First-principles data

Formula  Symmetry  System  Method  Result  observed
titanium cobalt germanide (TiCo6Ge6)  P6/mmm  (11-20)-plane biaxial strain: -1.2%  GGA-PBEsol  cell length a 4.927 Å; c-axis length 7.551 Å; mass per unit volume 8.669 g/cm³; average nearest-neighbor distance ⟨dNN⟩ 2.395 Å; minimum distance from Ti to its nearest neighbors 2.523 Å; distance from titanium to the furthest atom in its first coordination sphere 3.129 Å  -
molybdenum lead sulfide (Mo6PbS8)  R-3  -  GGA-PBEsol  cell length a 9.087 Å; c-axis length 11.45 Å; mass per unit volume 6.325 g/cm³; average nearest-neighbor distance ⟨dNN⟩ 2.421 Å; minimum distance from Mo to its nearest neighbors 2.373 Å; distance from molybdenum to the furthest atom in its first coordination sphere 2.751 Å  a = 9.198, c = 11.442 Å (diffraction), density 6.18 g/cm³ (Chevrel)
tetragonal CsPb2Cl5  I4/mcm  at 2 GPa  GGA-PBEsol  cell length a 7.900 Å; c-axis length 13.77 Å; mass per unit volume 5.598 g/cm³; average nearest-neighbor distance ⟨dNN⟩ 2.879 Å; minimum distance from Pb to its nearest neighbors 2.776 Å; distance from lead to the furthest atom in its first coordination sphere 3.069 Å  CsPb2Cl5 (I4/mcm) at ambient pressure: a = 8.13, c = 14.767 Å (powder XRD)
Hf5SiN8  R-3m  at 10 GPa  GGA-PBEsol  cell length a 6.239 Å; c-axis length 14.60 Å; mass per unit volume 10.45 g/cm³; average nearest-neighbor distance ⟨dNN⟩ 1.999 Å  -